First-principles data

MnScP [Cmcm, no. 63] | DFT-r2SCAN | minimum site-exchange energy of two unlike atoms: 1.83 eV
ZnO [F-43m] | DFT-r2SCAN | incompressibility: 150 GPa [measured: ZnO (wurtzite, P63mc): bulk modulus 139 GPa]
La2SrSb2Se3 [P4/nmm, no. 129] | r2SCAN+rVV10 | enthalpy of formation: -1.89 eV/atom
InAgF6 [R-3, no. 148] | DFT-HSE06 | computed bandgap: 2.90 eV
Zr4U3P8 [R-3m, no. 166] | DFT-r2SCAN | average volume per atom: 21.3 Å³ per atom
MgSrB2O5 [C2/c, no. 15] | r2SCAN+U, scaled to measurement | photoluminescence (PL) emission energy of divalent manganese from r2SCAN with a Hubbard U correction: 1.82 eV
Ag2Nb2WO8F2 [Pc] | DFT-r2SCAN | enthalpy of formation: -2.24 eV/atom
beta-Ca3N2 | DFT-r2SCAN | volumetric mass density: 2.72 g/cm3 | energy of cohesion: 4.10 eV/atom [measured: Ca3N2 (γ): density 2.63 g/cm³ (X-ray)]
Pt5TiSi (112) [P4/mmm, no. 123] | DFT (LDA) | vacuum work function: 5.64 eV
Rh2In2Sn [P21/m] | DFT-r2SCAN | enthalpy of formation: -0.47 eV/atom
GaNiPt2 [Fmmm, no. 69] | DFT-r2SCAN | magnetic moment per atom: 0.21 μB/atom
Ta3YO9 [Pmc21, no. 26] | DFT-r2SCAN | incompressibility: 130 GPa
SnBeAs2 [P-4m2, no. 115] | DFT-r2SCAN | magnetic moment per atom: 0.00 μB/atom
LaBiO4 [C2/c] | DFT-r2SCAN | energy to create one oxygen vacancy on a crystal facet: -0.05 eV
Na3Sb3O6(AsO4)2 [P21/c] | DFT-r2SCAN | modulus of rigidity (G): 58 GPa | tensile modulus: 144 GPa
Nb3GaO9 [Pmc21, no. 26] | DFT-HSE06 | computed min. direct gap: 4.07 eV
Zn16Mg2P6Se9 [F222, no. 22] | DD-RSH-CAM with spin-orbit coupling | computed bandgap: 2.22 eV
SnP2N4 (111) [Cmm2, no. 35] | r2SCAN+rVV10 (remark: may be polar) | specific surface energy: 1.58 J m⁻²
inverse spinel Fe2NiO4 [P4122, no. 91] | DFT-r2SCAN | volumetric mass density: 5.44 g/cm3 | signed distance to the hull of all other phases (positive above): -46 meV/atom | energy of cohesion: 5.19 eV/atom [measured: Fe2NiO4 (spinel, Fd-3m): density 5.38 g/cm³ (X-ray density)]
LiSr8Cu3As7O32S [P1, no. 1] | r2SCAN+U | modulus of rigidity (G): 19 GPa | tensile modulus: 51 GPa
BiAs3O6 [P21] | DFT-HSE06 | computed bandgap: 3.74 eV
Rh3NaO6 (010) [Pmm2, no. 25] | DFT-r2SCAN | DFT-r2SCAN H2O adsorption energy: -0.80 eV
epsilon1-Cu3Ge [Pmmn], compare: elements | BEEF-vdW | E_f (BEEF-vdW): 0.014 eV/atom | formation energy uncertainty from the BEEF-vdW ensemble: 0.088 eV/atom
Ta4C2As [P63/mmc, no. 194] | DFT-PBEsol | incompressibility: 252 GPa
Bi2S3 [R-3m, no. 166] | r2SCAN+rVV10 | modulus of rigidity (G): 21 GPa | tensile modulus: 53 GPa [measured: Bi2S3 (Pnma): Young's modulus 41.5 GPa]
Zr6NaC2 (0001) [R-3m, no. 166] | DFT-r2SCAN | vacuum work function: 3.12 eV
Zn15Ni8Sc6 [Fm-3m, no. 225] | DFT-r2SCAN | magnetic moment per atom: 0.00 μB/atom
WTa2B2C2 [P-6m2, no. 187] | DFT-r2SCAN | enthalpy of formation: -0.55 eV/atom
ordered CaSe0.5S0.5 [P-4m2, no. 115] | r2SCAN+rVV10 | average volume per atom: 32.7 Å³ per atom
GaZnAgTe3 [Cm, no. 8] | r2SCAN+rVV10 | average volume per atom: 29.5 Å³ per atom
Zn2MgN2 [P-3m1, no. 164] | DFT-r2SCAN | volumetric mass density: 5.60 g/cm3 | signed distance to the hull of all other phases (positive above): 30 meV/atom | energy of cohesion: 3.17 eV/atom
NiBaP2O7 (011) [P21/c, no. 14], on: cation | r2SCAN+U | ΔE_ads(CO) at a metal/metalloid cation site: -0.64 eV | ΔE_ads(H2O) at a metal/metalloid cation site: -1.04 eV